trigonal silver fulminate (AgNCO) (R$\bar{3}$) was studied in r2SCAN+D3(BJ), where its a-axis length equals 15.32 Å, its c-axis length equals 5.652 Å, its density ρ equals 3.901 g/cc and its ⟨d$_{NN}$⟩ equals 1.433 Å. When AgNCO (R-3) is measured, a = 15.39, c = 5.713 Å (diffraction) and the density is 3.796 g/cm³ (trigonal, single crystal, X-ray density, X-ray diffraction).
Within DFT (PBEsol), CaB$_{2}$GeO$_{6}$ (R$\bar{3}$) is found to have a G$_{H}$ of 71.17 GPa, a VRH Young's modulus of 182.1 GPa, an elastic tensor component C$_{11}$ of 322.9 GPa, an elastic tensor component C$_{12}$ of 96.42 GPa and an elastic tensor component C$_{13}$ of 79.92 GPa.